First-principles data

Task: estimate the r2SCAN meta-GGA result for orthorhombic Al5Hf2Mg [#55].
Answer: volume 17.3 Å³ per atom

Task: estimate the r2SCAN meta-GGA result for monoclinic B5O9Y [#14].
Answer: shear modulus 59 GPa and Young's modulus 146 GPa

Q: What does r2SCAN+rVV10 give for Ag2HgSiSe4 [I-4]?
A: The share of the equilibrium shape on {001} is 0.0 %.

Task: estimate the QSGW result for Hg2CdTe2Se [Cmc21].
Answer: least direct gap by QSGW 0.56 eV

Q: What does r2SCAN+rVV10 give for rhombohedral InSe3Y [#160]?
A: The density is 5.11 g/cm³, the energy above competing phases is 25 meV/atom and the cohesive energy is 4.42 eV/atom.

Q: What does DFT (PBEsol) give for tetragonal CeIn6Zr [#123]?
A: The volume is 23.1 Å³ per atom.

As measured, InLiSe2 (orthorhombic, Pna21) has a density of 4.47 g/cm³.
Q: What does r2SCAN+rVV10 give for chalcopyrite InLiSe2?
A: The density is 4.49 g/cm³, the energy above competing phases is -55 meV/atom and the cohesive energy is 3.44 eV/atom.

Q: What does r2SCAN+rVV10 give for hexagonal Hf5NiSb3(0001) surface [#193] (spin-unpolarized)?
A: The work function is 3.51 eV.

Q: What does HSEsol give for tetragonal Ag32HfSe32Zr7 [#121]?
A: The calculated band gap is 1.82 eV.

Q: What does r2SCAN+rVV10 give for orthorhombic As4Ba3Li4 [#71]?
A: The bulk modulus is 41 GPa.

Task: estimate the r2SCAN meta-GGA result for CrB-type SiYb.
Answer: shear modulus 51 GPa and Young's modulus 122 GPa

When Bi2O2Se (I4/mmm) is measured, the formation enthalpy is -437.7 kJ/mol (298 K, temperature dependence of measured decomposition pressure).
Q: What does r2SCAN meta-GGA give for Bi2O2Se [I4/mmm]?
A: The energy of formation is -1.05 eV per atom.

Q: What does DD-r2SCANH with spin-orbit coupling give for luzonite-type AlAs4Ga3?
A: The excess of the least direct gap over the band gap by DD-r2SCANH is 0.00 eV.

Task: estimate the r2SCAN meta-GGA result for La5Sn3C [P63/mcm].
Answer: calculated band gap 0.00 eV

Q: What does r2SCAN+rVV10 give for orthorhombic Ga2GeN4Zn [#31]?
A: The bulk modulus is 196 GPa.

Task: estimate the BEEF-vdW, on RPBE's structures result for tetragonal AgTc2Ti3(001) surface [#123].
Answer: adsorption energy of O by BEEF-vdW -2.53 eV, adsorption energy of OOH by BEEF-vdW 3.43 eV and adsorption energy of O less that of OOH by BEEF-vdW -5.96 eV

Q: What does r2SCAN meta-GGA give for monoclinic MoO6Y2 [#15]?
A: The net moment is 0.00 μB per atom.

Task: estimate the G₀W₀@r2SCAN (with r2SCAN's spin-orbit coupling added) result for triclinic Ag2HgS3SeSn [#1].
Answer: calculated least direct gap by G0W0 with spin-orbit coupling 1.06 eV and calculated excess of the least direct gap over the band gap by G0W0 with spin-orbit coupling 0.00 eV

Q: What does HSE06 hybrid DFT give for orthorhombic H2Si [#63]?
A: The net moment is 0.00 μB per atom.

Q: What does r2SCAN meta-GGA give for cubic AlIn3P4 [#215] (remark: no self-trapped carrier was found)?
A: The hole self-trapping energy is 0.00 eV.

Task: estimate the r2SCAN meta-GGA result for orthorhombic Ir5LaSi2 [#71].
Answer: shear modulus 89 GPa and Young's modulus 237 GPa

Q: What does r2SCAN meta-GGA give for hexagonal CdHf4N3 [#194]?
A: The energy of formation is -1.45 eV per atom.

Q: What does r2SCAN meta-GGA give for orthorhombic In3Pt2Sc3 [#63] (remark: with most of the surface rearranged)?
A: The mean surface energy of the equilibrium shape is 1.13 J/m², the share of the equilibrium shape on its main form of face is 21 %, the flatness of the equilibrium shape is 1.074, the elongation of the equilibrium shape is 1.01, the sphericity of the equilibrium shape is 0.96 and the formation energy of a 5 nm particle is -0.616 eV per atom.

Task: estimate the HSE06 hybrid DFT result for monoclinic FNZr [#14].
Answer: calculated least direct gap 3.75 eV, calculated band gap with spin-orbit coupling 3.29 eV, density 5.45 g/cm³ and energy above competing phases -95 meV/atom

Task: estimate the r2SCAN+rVV10 result for a neutral Cd monovacancy (VCd) in tetragonal Ag2CdGeTe4 [#82] (μ_Cd at the Cd-rich limit).
Answer: defect formation energy 1.51 eV

Task: estimate the r2SCAN+rVV10 result for orthorhombic Bi2Ca3O [#55].
Answer: energy of formation -1.61 eV per atom

Q: What does r2SCAN meta-GGA give for perovskite CaO3Rh(010) surface [#62]?
A: The adsorption energy of OH by r2SCAN is 0.59 eV, the adsorption energy of OOH by r2SCAN is 3.41 eV and the adsorption energy of OH less that of OOH by r2SCAN is -2.819 eV.

Task: estimate the r2SCAN meta-GGA result for hexagonal Ga5Mg [#189].
Answer: volume 18.2 Å³ per atom

Q: What does r2SCAN meta-GGA give for trigonal Bi15Mg32NbO72 [#143]?
A: The density is 6.24 g/cm³, the energy above competing phases is 1 meV/atom and the cohesive energy is 4.60 eV/atom.

Task: estimate the r2SCAN+rVV10 result for cubic AlSb [#216].
Answer: net moment 0.00 μB per atom

Q: What does r2SCAN meta-GGA give for cubic AcCaHg2 [#225]?
A: The energy of the cheapest swap of two unlike atoms is 0.43 eV.

Q: What does r2SCAN meta-GGA give for olivine-type Ca2GeO4(100) surface?
A: The adsorption energy of whole H2 in r2SCAN is -0.14 eV.